Calculations on Ge2SeTe (space group R-3m) with PBEsol0 yield a computed E_gap of 0.88 eV.
With r²SCAN, we obtain for In₅CuS₄Se₄ (space group #35) a cell length a of 7.998 Å, a b-axis lattice constant of 8.195 Å, a c-axis length of 11.34 Å, a ρ of 4.833 g/cm³, an average nearest-neighbour interatomic distance of 2.462 Å and a shortest In–neighbor distance in the first coordination shell of 2.452 Å.
Calculations on ordered W₀.₅Mo₀.₅Co₃ (space group #187) (under uniaxial strain of +1% in the [0001] direction) with GGA-PBE yield a mean ε_trans of -0.226 %.
Calculations on Zr2Cu (space group I4/mcm) with GGA-PBEsol yield a ρ of 7.438 g/cm³, an average nearest-neighbour interatomic distance of 2.689 Å, a cell length a of 6.672 Å, a c-axis length of 4.935 Å and an average nearest-neighbor distance at the 10-coordinate Cu site of 2.734 Å.
Calculations on high quartz (SiO₂) (pressure: 2.5 GPa) with HSE yield a computed E_gap of 7.34 eV. Experiment gives SiO2 (amorphous, fused silica) at ambient pressure a band gap of 8.9 eV.
With r²SCAN+rVV10, we obtain for Si₇C₉ (space group #25) (pressure: 2 GPa) a computed E_gap of 0.00 eV.
Calculations on Ag with r²SCAN+rVV10 yield an elastic stiffness constant C44 of 51.86 GPa. As measured, it has a C44 of 46.12 GPa (fcc, single crystal, 300 K).
With TPSS, we obtain for Bi2FeAlO6 (space group C2/m) (remark: doubtful) a highest spin moment of any atom of 2.149 Bohr magnetons.
With GGA-PBEsol, we obtain for ordered InAs₀.₂₅Sb₀.₇₅ (space group #160) an atomic volume of 33.0 Å3/atom.
Calculations on MoTaO₄ (space group #14) with vdW-DF-cx yield a total magnetic moment per atom of 0.49 Bohr magnetons per atom.
With GGA-PBE, we obtain for GeSi₂ (space group #12) (under uniaxial strain of +1.5% in the [100] direction) an electron effective mass of 0.20 m0.
With GGA-PBE, we obtain for AgCuO (space group Cmme) (+2.4% uniaxial strain along [001]) a lowest zone-centre optic mode frequency (negative when imaginary) of 27.42 cm^-1.
Calculations on Ru (space group Fm-3m) with GGA-PBEsol yield an atomic volume of 13.4 Å3/atom. As measured, Ru (P63/mmc) has a volume of 13.55 Å³/atom (diffraction).
Calculations on ordered Hf₀.₅Zr₀.₅AsP (space group #6) (under uniaxial strain of -2.4% in the [100] direction) with GGA-PBE yield a longest As–neighbour distance in the first coordination sphere of 2.971 Å and a mean ε_trans of 0.642 %.
With CHGNet 0.3.0 (machine-learned potential), we obtain for CaH₂GeO₄ (space group #122) (pressure: 9 GPa) an atomic volume of 9.6 Å3/atom.
With GGA-PBEsol, we obtain for ordered Hf₀.₅Ti₀.₅O₂ (space group #7) (constrained to the HfZrO₄ lattice) (remark: doubtful) an electron effective mass of 3.62 m0.